monoclinic NiPTe3 (C2/m, #12) | HSE06 | calculated Eg^dir 1.05 eV
orthorhombic K2NaFeO3 (Cmce, #64) | r²SCAN | calculated Eg^dir 2.36 eV
tetragonal CuIn3Sb2Te2 (P-4m2, #115) | HSE06+D3 | calculated Eg^dir 0.72 eV | calculated electronic band gap Eg with SOC included 0.48 eV | density 6.04 g cm⁻³ | signed distance to the hull of all other phases (positive above) 14 meV per atom
HfTiO4 (Cmmm) | HSE06 | calculated Eg^dir 3.95 eV | density 7.04 g cm⁻³ | signed distance to the hull of all other phases (positive above) 68 meV per atom [measured: HfTiO4 (Pbcn): density 7.21 g/cm³]
rhombohedral Li3ScO3 (R-3, #148) | HSE06 | calculated Eg^dir 6.75 eV
tetragonal CaCu2O2 (I4_1/amd, #141) | HSE06 | calculated Eg^dir 2.75 eV
ThTi2O6 (C2/m) | HSE06 | calculated Eg^dir 4.94 eV
SmCuS2 (P21/c) | r²SCAN (remark: 4f levels left out) | calculated Eg^dir 1.41 eV
alpha-BaZn2As2 (Pnma) | HSE06 | calculated Eg^dir 0.72 eV | calculated electronic band gap Eg with SOC included 0.65 eV [measured: BaZn2As2 (tetragonal ThCr2Si2-type (beta), I4/mmm): band gap 0.23 eV (ceramic, four-probe dc conductivity)]
orthorhombic Zn3Ti2O7 (Cmc2_1, #36) | HSE06 | calculated Eg^dir 4.30 eV
Ca3Ga3NbSi2O14 (P321) | HSE06 | calculated Eg^dir 5.43 eV
pseudobrookite Sc2TiO5 | HSE06 | calculated Eg^dir 5.02 eV